DFT results

Task: estimate the SCAN result for BaCO$_{3}$ (No. 12) (remark: doubtful: it includes the strain energy of another functional's geometry).
Answer: formation energy -2.45 eV per atom
Experiment gives BaCO3 (witherite, Pnma) a formation enthalpy of -1216.3 kJ/mol (298 K).

Q: What does PET-OMat-S (machine-learned potential) give for μ-phase Ta$_{7}$Fe$_{6}$?
A: The formation energy is -0.17 eV per atom.

Q: What does PBE+D3(BJ) give for NbMoSe$_{4}$ (No. 187)?
A: The formation energy is -0.75 eV per atom.

Task: estimate the DFT (r2SCAN) result for ZrS$_{2}$ (No. 14).
Answer: formation energy -1.77 eV per atom
In experiments on ZrS2 (hexagonal, P-3m1), the formation enthalpy is -577.4 kJ/mol (298 K).

Task: estimate the PBE+D3(BJ) result for TiSeTe (P-6m2).
Answer: formation energy -0.77 eV per atom

Task: estimate the SevenNet-l3i5 (machine-learned potential) result for CdPbH3F3 (Pmmm).
Answer: formation energy -0.69 eV per atom

Task: estimate the DFT (PBEsol) result for B$_{3}$AlN$_{2}$P$_{2}$ (No. 156).
Answer: formation energy -0.51 eV per atom

Task: estimate the DFT (PBE) result for ordered TaSi$_{0.5}$Ge$_{0.5}$ (No. 47).
Answer: formation energy -0.14 eV per atom

Q: What does DFT (PBE) give for CsRb$_{3}$I$_{2}$Br$_{2}$ (No. 139)?
A: The formation energy is -1.71 eV per atom.

Task: estimate the DFT (PBEsol) result for Pb3HfTi2O9 (P4/mmm) (remark: doubtful: it includes the strain energy of another functional's geometry).
Answer: formation energy -2.38 eV per atom

Q: What does MACE-MPA-0 (machine-learned potential) give for BiSbSe3 (R3m) (remark: doubtful: it includes the strain energy of another functional's geometry)?
A: The formation energy is -0.32 eV per atom.

Task: estimate the DFT (r2SCAN) result for ordered Pt$_{2}$Ge$_{0.5}$Sn$_{0.5}$ (No. 187).
Answer: formation energy -0.23 eV per atom

Task: estimate the DFT (PBE) result for CeTi$_{2}$Si$_{2}$Sb (No. 99).
Answer: formation energy -0.41 eV per atom

Q: What does PW91 give for ZrMoCN (No. 160) (remark: doubtful: it includes the strain energy of another functional's geometry)?
A: The formation energy is -0.89 eV per atom.

Q: What does DFT (PBE) give for CaMn$_{9}$Si$_{2}$ (No. 141)?
A: The formation energy is -0.06 eV per atom.

Q: What does DFT (PBE) give for Na$_{6}$CTe (No. 187)?
A: The formation energy is 0.18 eV per atom.

Task: estimate the DFT (PBEsol) result for Ti$_{3}$Mo$_{3}$Al$_{4}$ (No. 38).
Answer: formation energy -0.23 eV per atom

Task: estimate the DFT (LDA) result for TiSiC2 (P3m1).
Answer: formation energy -0.12 eV per atom

Task: estimate the PET-MAD-S 1.6 (machine-learned potential) result for CdB4Ga (Pmmm).
Answer: formation energy 0.43 eV per atom

Task: estimate the SevenNet-l3i5 (machine-learned potential) result for Fe$_{2}$CoNi (No. 10).
Answer: formation energy -0.07 eV per atom

Q: What does PET-OMat-S+D3(BJ) (machine-learned potential) give for YSc$_{2}$AlN$_{4}$ (No. 119)?
A: The formation energy is -1.69 eV per atom.

Task: estimate the DFT (LDA) result for RuCo$_{2}$NiSi$_{8}$ (No. 160) (remark: doubtful: it includes the strain energy of another functional's geometry).
Answer: formation energy -0.50 eV per atom

Q: What does SevenNet-0 (machine-learned potential) give for Bi$_{2}$O$_{2}$Se (No. 166) (remark: doubtful: it includes the strain energy of another functional's geometry)?
A: The formation energy is -0.77 eV per atom.
As measured, Bi2O2Se (I4/mmm) has a formation enthalpy of -437.7 kJ/mol (298 K, temperature dependence of measured decomposition pressure).

Q: What does SevenNet-0 (machine-learned potential) give for LaTiO$_{3}$ (No. 140)?
A: The formation energy is -3.26 eV per atom.

Q: What does DFT (PBEsol) give for Ga$_{4}$NPAs$_{2}$ (No. 160)?
A: The formation energy is -0.18 eV per atom.

Task: estimate the DFT (PBE) result for ordered Si$_{0.5}$Ge$_{0.5}$ (No. 156).
Answer: formation energy 0.03 eV per atom

Task: estimate the PET-OMAD-S (machine-learned potential) result for PdSi4 (Ccce).
Answer: formation energy -0.11 eV per atom

Q: What does rev-vdW-DF2 give for HfGeTe4 (Cmc21) (remark: doubtful: it includes the strain energy of another functional's geometry)?
A: The formation energy is -0.46 eV per atom.

Task: estimate the DFT (PBEsol) result for Ge6STe5 (P1).
Answer: formation energy -0.12 eV per atom

Q: What does DFT (PBEsol) give for In$_{4}$Ga$_{2}$SbAs$_{5}$ (No. 5)?
A: The formation energy is -0.19 eV per atom.

Task: estimate the PBE+U result for GdLuO$_{3}$ (No. 62).
Answer: formation energy -3.95 eV per atom

Q: What does DFT (PBEsol) give for ordered Sc$_{0.5}$In$_{0.5}$N (No. 123)?
A: The formation energy is -0.89 eV per atom.